{"compound": "beta2-Na2UF6", "method": "r2SCAN+U", "volume [Å³ per atom]": 12.7, "experiment": "Na2UF6 (P3): volume = 13.01 Å³/atom (diffraction)"}
{"compound": "LaCoGe2", "space_group": "R-3m, rhombohedral", "method": "r²SCAN", "density [g/cm³]": 7.37, "energy above competing phases [meV/atom]": 92, "cohesive energy [eV/atom]": 4.66, "states at Fermi level [per eV per atom]": 0.57}
{"compound": "Sn3(PO4)F3", "space_group": "R3, rhombohedral", "method": "DD-r2SCANH with spin-orbit coupling", "excess of the least direct gap over the band gap by DD-r2SCANH [eV]": 0.02}
{"compound": "CsLuCdTe3", "space_group": "Cmcm, orthorhombic", "system": "temperature: 300, bands: hse06, carriers: electrons, doping: 19", "method": "derived from HSE06 and from r2SCAN's bands fitted to HSE06's (with spin-orbit coupling)", "theoretical band gap with spin-orbit coupling [eV]": 1.92}
{"compound": "Li11Si6As5Te22", "space_group": "C2, monoclinic", "method": "r2SCAN+rVV10", "volume [Å³ per atom]": 27.0}
{"compound": "Cs2Hg5Cd", "space_group": "Amm2", "method": "r2SCAN+rVV10", "density [g/cm³]": 8.16, "energy above competing phases [meV/atom]": 59, "cohesive energy [eV/atom]": 1.01, "states at Fermi level [per eV per atom]": 0.57}
{"compound": "Li2BaCdAs2", "space_group": "P21/c, monoclinic", "method": "the Wannier-Mott model (on r2SCAN's masses and permittivity)", "radius of the exciton by the Wannier-Mott model [Å]": 30.2, "binding energy of the exciton by the Wannier-Mott model [eV]": 0.024}
{"compound": "BaHgTiSe4", "space_group": "I-4, tetragonal", "method": "HSE06", "theoretical band gap [eV]": 1.13}
{"compound": "NaTlBi2", "space_group": "Fm-3m, cubic", "method": "r2SCAN+rVV10", "formation energy [eV per atom]": 0.00}
{"compound": "K2WSe4", "space_group": "Pnma", "method": "HSE06", "theoretical band gap [eV]": 1.97}
{"compound": "LiTaSiO5", "space_group": "P21/c", "method": "r2SCAN+rVV10", "formation energy [eV per atom]": -3.01}
{"compound": "ordered Na2.5Li0.5Bi", "space_group": "P4/mmm, tetragonal", "method": "r2SCAN+rVV10", "volume [Å³ per atom]": 26.2}
{"compound": "BaCO3", "space_group": "P63mc", "method": "r2SCAN, for one domain at 0 K", "size of the longitudinal piezoelectric coefficient d along c [pC/N]": 10.2}
{"compound": "dipotassium tungstate", "space_group": "Fd-3m, cubic", "system": "temperature: 300", "method": "Boltzmann equation in PET-MAD, on a structure that the potential relaxed and DFT didn't", "mean lattice thermal conductivity at 300 K by the Boltzmann equation in a learned potential [W/(m K)]": 1.70, "lattice thermal conductivity in its best direction at 300 K by the Boltzmann equation in a learned potential [W/(m K)]": 1.70, "lattice thermal conductivity in its worst direction at 300 K by the Boltzmann equation in a learned potential [W/(m K)]": 1.70, "ratio of the best direction's lattice thermal conductivity to the worst's at 300 K by the Boltzmann equation in a learned potential": 1.00, "mean lattice thermal conductivity with one isotope of each element at 300 K by the Boltzmann equation in a learned potential [W/(m K)]": 1.72, "mean width of the phonons, as a share of their frequency, at 300 K by the Boltzmann equation in a learned potential [%]": 4.7}
{"compound": "BaZnTh2N4", "space_group": "P-3m1, trigonal", "method": "r2SCAN, of the electrons alone", "birefringence": 0.024, "refractive index": 2.633}
{"compound": "HfVSb", "space_group": "I4/mmm", "system": "wavelength: 480, thickness: 10", "method": "r2SCAN, from the optical spectrum", "plasma energy of the free electrons [eV]": 2.74}